First-principles data

rock salt TaC (+3% uniaxial strain along [111]) was studied in DFT-PBEsol, where its volume equals 11.1 Å³/atom. Experimentally, unstrained TaC (Fm-3m) has a volume of 11.04 Å³/atom (diffraction).

Within PET-MAD-S 1.6+D3(BJ) (machine-learned potential), LiYLuF7 (space group Amm2) is found to have a volume of 16.2 Å³/atom.

Within HSE06+D3, Be4Br6ICl (space group P1) is found to have a mean distance from Cl to its 2 nearest neighbours of 2.020 Å.

Within rVV10, InSiTe2S (space group C2) (at 0.5 GPa) is found to have a volume of 28.7 Å³/atom.

Within DFT-r2SCAN, Mg2Cd2Hg2TeS5 (space group C2) (remark: doubtful) is found to have a mean electronic relative permittivity of 6.075 and a long-wavelength refractive index (mean over directions) of 2.465.

Pd2PtAl3 (space group P4/mmm) was studied in DFT-PBEsol, where its density of states within about 0.2 eV of the Fermi level equals 0.322 states/eV per atom, its shear modulus (Hill average) equals 53.05 GPa, its Young's modulus (Hill average) equals 144.9 GPa, its elastic constant C11 equals 209.3 GPa, its elastic constant C12 equals 169.6 GPa and its elastic constant C13 equals 161.6 GPa.

Hf2ZrSnSe4S4 (space group C2/m) was studied in rVV10, where its computed band gap equals 0.00 eV.

NaTl2NbSe4 (space group I-42m) was studied in DFT-PBEsol, where its computed smallest direct gap equals 1.622 eV.

Ba4MnZn3Ge4 (space group I-42m) was studied in BEEF-vdW, where its volume equals 27.4 Å³/atom.

MgTiAuZn (space group F-43m) was studied in MS-PBEl, where its density of states within about 0.2 eV of the Fermi level equals 0.476 states/eV per atom and its mean Fermi velocity equals 4.300 10⁵ m/s.

CaLaCoCu (space group C2) was studied in PET-OMat-S (machine-learned potential), where its volume equals 22.8 Å³/atom.

Within DFT-r2SCAN, KAg3Se2 (space group P-3m1) is found to have a computed band gap of 1.85 eV. In the lab, KAg3Se2 (C2/m) shows an optical gap of 1.0 eV (roughly, an indirect gap, at an unstated temperature, by UV–vis spectroscopy).

Cd4SrO5 (space group I4/m) was studied in DFT-PBEsol, where its elastic constant C13 equals 86.18 GPa, its elastic constant C33 equals 192.6 GPa, its elastic constant C44 equals 47.97 GPa, its Poisson's ratio (Hill average) equals 0.321, its longitudinal speed of sound in a polycrystal equals 5.130 km/s and its transverse speed of sound in a polycrystal equals 2.635 km/s.

Within DFT (LDA), Br2ICl (space group C2/m) (+1.5% biaxial strain in the (001) plane) is found to have a computed band gap of 1.19 eV.

Within DFT-HSE06, Sr4CdPbP2As2 (space group Pm) is found to have a computed smallest direct gap of 1.291 eV and a hole mass (harmonic mean over directions) of 0.315 m_e.

Within AM05, Y2RuZn2 (space group I4/mmm) (remark: doubtful) is found to have a density of states within about 0.2 eV of the Fermi level of 0.384 states/eV per atom.

Within DFT-PBEsol, Hf3N4 (space group C2/m) (remark: without LO-TO splitting) is found to have a highest zone-center phonon of 764 cm-1.

Ni2TaPO7 (space group Cm) was studied in DFT-HSE06 (remark: not the ground state), where its density equals 5.573 g/cm³, its mean distance to the nearest neighbour equals 1.732 Å, its lattice constant a equals 6.333 Å, its lattice constant b equals 8.464 Å, its lattice constant c equals 5.010 Å and its β of the conventional cell equals 101.7 °.

Within DFT-PBEsol, CaZn3Se3Te (space group R3m) is found to have a lowest optical phonon at the zone centre (negative if imaginary) of 10.08 cm⁻¹.

Within DFT-PBEsol, ScB3N4 (space group P-43m) (remark: without LO-TO splitting) is found to have a highest zone-center phonon of 1004 cm-1.

Within DFT-r2SCAN, AgTaCl6 (space group R-3) (at 0.5 GPa) is found to have a lowest optical phonon at the zone centre (negative if imaginary) of 49.85 cm⁻¹.

Nb3Ru4Mo (space group P4/mmm) (on the lattice of Nb3W4Mo) was studied in WC, where its density of states within about 0.2 eV of the Fermi level equals 1.619 states/eV per atom.

Within DFT-r2SCAN, Be2SeTe (space group I-42d) (+2.25% biaxial strain in the (100) plane, other dimensions held) is found to have a lowest optical phonon at the zone centre (negative if imaginary) of 115.8 cm⁻¹, a mean electronic relative permittivity of 6.256 and a long-wavelength refractive index (mean over directions) of 2.501.

Li3Rh6SiGe2 (space group Immm) was studied in DFT-HSE06, where its volume equals 12.2 Å³/atom.